PBEsol predicts that B2 RhAl (space group Pm-3m, #221) has a volume per atom of 13.1 A^3/atom.
Vashishta (force field) gives InP (+1.5% uniaxial strain along [001]) a volume per atom of 25.4 A^3/atom. When unstrained InP (F-43m) is measured, the volume is 25.03 Å³/atom (diffraction).
PBEsol gives LiGaAs (space group P6$_3$/mmc, #194) a volume per atom of 16.9 A^3/atom.
PBE predicts that PtAg (space group P4/mmm, #123) has a volume per atom of 16.6 A^3/atom.
AM05 predicts that bct In (+1% biaxial strain in the (001) plane) has a volume per atom of 26.2 A^3/atom. In experiments on unstrained In (I4/mmm), the volume is 25.49 Å³/atom (diffraction).
LDA gives alpha-Li$_2$O (-3% biaxial strain in the (001) plane) a volume per atom of 7.5 A^3/atom. Measurements on unstrained Li2O (Fm-3m) find a volume of 8.18 Å³/atom (diffraction).
r2SCAN gives beta-LiAl (space group Fd-3m, #227) (-2% uniaxial strain along [110]) a volume per atom of 15.7 A^3/atom.
r2SCAN gives AlB2-type YB$_2$ (space group P6/mmm, #191) (at 4 GPa) a volume per atom of 11.9 A^3/atom. Measurements on YB2 (P6/mmm) at ambient pressure find a volume of 12.12 Å³/atom (diffraction).
MACE-MPA-0 (machine-learned potential) predicts that ordered Si$_{0.5}$Ge$_{0.5}$ (space group P-3m1, #164) has a volume per atom of 21.9 A^3/atom.
rigid-ion Morse (force field) predicts that reidite (ZrSiO$_4$) (space group I4$_1$/a, #88) has a volume per atom of 9.9 A^3/atom. Experimentally, ZrSiO4 (I41/a) has a volume of 10.09 Å³/atom (diffraction).
PBEsol predicts that B2AsSb (space group P-4m2) (at 4 GPa) has a volume per atom of 15.2 A^3/atom.
PBE+D3 gives ordered In$_{0.5}$Ga$_{0.5}$N (space group R3m, #160) (-0.5% uniaxial strain along [0001]) a volume per atom of 13.8 A^3/atom.